Simulation summary

| Formula | Symmetry | System | experiment | Method | Remark | Result |
|---|---|---|---|---|---|---|
| Sc2MgN | P63/mmc | - | - | r2SCAN, from the Fermi surface | - | mean plasma frequency 2.62 eV |
| Zr3BiTe | P4/nmm | gap: HSE06, wavelength: 193, period: 100, width: 30, height: 150 | - | r2SCAN+rVV10, with independent particles | - | film's refractive index n at 193 nm 1.41; film's extinction coefficient k at 193 nm 2.15 |
| orthorhombic MgOsO₄ | Cmmm, No. 65 | - | - | r2SCAN | - | volume 10.8 Å³/atom |
| monoclinic Hg₃Tl₃S | P2₁/m, No. 11 | - | - | r2SCAN | - | net magnetic moment 0.00 μB/atom |
| orthorhombic chromium molybdate | Pbcn, No. 60 | - | - | Meep, on r2SCAN+U with the gap of HSE06 | - | wire-grid extinction ratio at 365 nm 0.0 dB; wire-grid transmittance at 365 nm 96 % |
| gallium(III) nitride | - | - | formation enthalpy -130 kJ/mol (a quantity whose measured values have been debated) | PBEsol | - | formation energy -0.59 eV/atom |
| orthorhombic strontium azide | Fddd, No. 70 | - | formation enthalpy 8.8 kJ/mol (298 K) | HSE06 | - | formation energy -0.09 eV/atom |
| orthorhombic strontium orthostannate(100) surface | Cmce, No. 64 | - | - | r2SCAN+rVV10 | - | surface energy 1.23 J/m2 |
| rhombohedral Sn₈Te₇Se | R3m, No. 160 | - | - | r2SCAN | - | volume 32.4 Å³/atom |
| orthorhombic nickel tellurite | Pnma, No. 62 | temperature: 600 | - | r2SCAN+U | without scattering by spins | lattice thermal conductivity in its best direction at 600 K by the Boltzmann equation in r2SCAN+U 2.70 W/(m K); mean lattice thermal conductivity with one isotope of each element at 600 K by the Boltzmann equation in r2SCAN+U 2.45 W/(m K); lattice thermal conductivity along a at 600 K by the Boltzmann equation in r2SCAN+U 2.30 W/(m K); lattice thermal conductivity along b at 600 K by the Boltzmann equation in r2SCAN+U 2.70 W/(m K); lattice thermal conductivity along c at 600 K by the Boltzmann equation in r2SCAN+U 2.31 W/(m K) |
| orthorhombic MgHf₃N | Cmcm, No. 63 | - | - | r2SCAN | - | net magnetic moment 0.00 μB/atom |
| monoclinic Sr₂AgIn₃ | Cm, No. 8 | - | - | r2SCAN | - | net magnetic moment 0.00 μB/atom |
| monoclinic BaRh₂Si₉ | C2/c, No. 15 | - | - | HSE06 | - | calculated least direct gap 0.54 eV |
| scheelite SrWO4 | I41/a | - | - | HSE06 | - | electronic permittivity 3.18; lowest optical vibration at Γ 76 cm⁻¹; highest vibration at Γ, with the longitudinal shift 955 cm⁻¹ |
| rhombohedral In₄SnSe₈ | R3m, No. 160 | - | - | HSE06 | - | calculated least direct gap 0.58 eV |
| defect chalcopyrite mercury thiogallate | - | - | - | r2SCANh | - | electronic permittivity 5.73; lowest optical vibration at Γ 55 cm⁻¹; highest vibration at Γ, with the longitudinal shift 395 cm⁻¹ |